Simulation summary

compound & symmetry & experiment & functional & result \\
\hline
Nb2S3 (0001) & P-31m & - & PBEsol & work function 5.96 eV \\
rhombohedral AlF3 & - & volume 10.92 Å³/atom (diffraction) & r2SCAN & volume 10.8 Å³/atom \\